First-principles data

Formula & Space group & System & Theory & Result & experiment \\
\hline
calcium gallate & C2, no. 5 & - & r²SCAN & net spin moment 0.0 μB/atom & - \\
Sc6Ni2Pd intermetallic & Immm, no. 71 & (1 1 0) facet, without spin polarization & r²SCAN & vacuum work function 3.4 eV & - \\
FeCo6 & C2/m & - & r²SCAN & ΔH_f -0.1 eV/atom & - \\
Th4P3S & R-3m, no. 166 & - & r²SCAN & net spin moment 0.0 μB/atom & - \\
Sc2Pt intermetallic & Pnma, no. 62 & (0 1 0) facet & r²SCAN & specific surface energy 1.5 J m⁻² & - \\
Pd5Au2Sn intermetallic & I4/mmm, no. 139 & (1 1 4) facet & r²SCAN & vacuum work function 5.0 eV & - \\
rock-salt barium telluride & - & - & r²SCAN & shear elastic modulus 18 GPa; E 45 GPa & - \\
rock-salt hafnium monocarbide & Fm-3m, no. 225 & - & r²SCAN & volumetric mass density 12.66 g/cc; formation energy with respect to competing phases -79 meV atom⁻¹; cohesive energy (E_coh) 8.07 eV/atom; DOS at the Fermi level 0.12 per eV per atom & density 12.6 g/cm³ (theoretical density), cohesive energy 1510 kJ/mol (B1) \\
rock-salt strontia & Fm-3m, no. 225 & - & the RPA on formation and cohesion (on r²SCAN's orbitals) & atomisation energy per atom within the random phase approximation (RPA) 5.03 eV/atom; RPA formation energy -3.03 eV/atom & cohesive energy 247 kcal/mol (298 K), formation enthalpy -141 kcal/mol (rock salt) \\
ScFe2Si2 (scandium iron silicide) & I4/mmm, no. 139 & - & r²SCAN & cell volume per atom 14 Å^3/atom & ScFe2Si2 (Pbcm): volume 13.44 Å³/atom (diffraction) \\
Mg3Al2Se6 & R-3m & - & HSE06 & computed E_gap 2.2 eV & - \\
Cu2VO5 (copper vanadium oxide) & P2_1/c, no. 14 & - & r²SCAN+U+rVV10 & site magnetic moment (max.) 0.65 μ_B; μ_0M_s 0.00 T; lowest energy among non-FM spin configurations, referenced to FM -7.2 meV per magnetic atom & - \\
TiMnPt2 intermetallic & I4/mmm, no. 139 & - & r²SCAN & site magnetic moment (max.) 4.00 μ_B; μ_0M_s 0.00 T; absolute DOS spin polarization at E_F 0.00 %; lowest energy among non-FM spin configurations, referenced to FM -35 meV per magnetic atom & - \\
CoIr3 intermetallic & I4/mmm, no. 139 & - & r²SCAN & cell volume per atom 14 Å^3/atom & - \\
Sc3TiN4 (scandium titanium nitride) & Cmmm, no. 65 & - & r²SCAN & volumetric mass density 4.59 g/cc; formation energy with respect to competing phases 3 meV atom⁻¹; cohesive energy (E_coh) 6.61 eV/atom; DOS at the Fermi level 0.18 per eV per atom & - \\
RbNa2AuO2 (rubidium sodium gold oxide) & Pnnm, no. 58 & - & HSE06 & computed min. direct gap 3.49 eV & - \\
Ti3SiO & Cmcm, no. 63 & - & r²SCAN & net spin moment 0.0 μB/atom & - \\
TiMnFe4 & P-3m1 & - & r²SCAN & site magnetic moment (max.) 3.15 μ_B; μ_0M_s 1.79 T; absolute DOS spin polarization at E_F 55 %; lowest energy among non-FM spin configurations, referenced to FM 97 meV per magnetic atom & - \\
Sr5P2O2 & P4/mmm, no. 123 & - & r²SCAN+rVV10 & volumetric mass density 3.98 g/cc; formation energy with respect to competing phases 71 meV atom⁻¹; cohesive energy (E_coh) 4.51 eV/atom & - \\
bismuth indate & Pna2_1, no. 33 & gap: HSE06, wavelength: 589, thickness: 500 & r²SCAN with spin-orbit coupling, by independent particles and with the shift to HSE06's gap, at long wavelengths & static refractive index (independent-particle approximation with spin-orbit coupling) 2.31; Δn(ω→0) (IPA+SOC) 0.081 & - \\
Ti2VO4 (titanium vanadium oxide) & Fdd2, no. 43 & (1 1 1) facet & r²SCAN & specific surface energy 1.4 J m⁻² & - \\
Fe2CoSn & F-43m & - & r²SCAN & net spin moment 1.6 μB/atom & - \\
RaPd3P2 & C2/m & (20-1) surface & r²SCAN & specific surface energy 0.8 J m⁻² & - \\
Ca4MnO5 (calcium manganese oxide) & I4/m, no. 87 & - & HSE06 & cell volume per atom 13 Å^3/atom & - \\
LiScO2 & P4/nmm & - & r²SCAN & volumetric mass density 3.36 g/cc; cohesive energy (E_coh) 5.86 eV/atom & - \\
bismuth ruthenate pyrochlore & - & - & r²SCAN & net spin moment 0.0 μB/atom & - \\
Hf3GeO8 & I-42m & - & a learned potential, at 300 K with vibrations, on a structure that the potential relaxed and DFT didn't & MLIP atomic volume at 300 K with phonon contributions 10.79 Å^3/atom & - \\
NaLiCdO2 & P3m1 & - & r²SCAN & B_0 77 GPa & - \\
Na3PdIn3O8 & R-3m & - & the RPA on the volume (on PBEsol's orbitals) & RPA atomic volume 12.85 Å^3/atom & - \\
double perovskite calcium orthotellurate & - & - & the RPA on formation and cohesion (on r²SCAN's orbitals) & atomisation energy per atom within the random phase approximation (RPA) 4.82 eV/atom; RPA formation energy -2.65 eV/atom & - \\
hexagonal ditungsten trinitride & - & (0001) facet & r²SCAN & specific surface energy 0.1 J m⁻² & - \\
AgIn3As2S2 & P-4m2, no. 115 & - & r²SCAN & net spin moment 0.0 μB/atom & - \\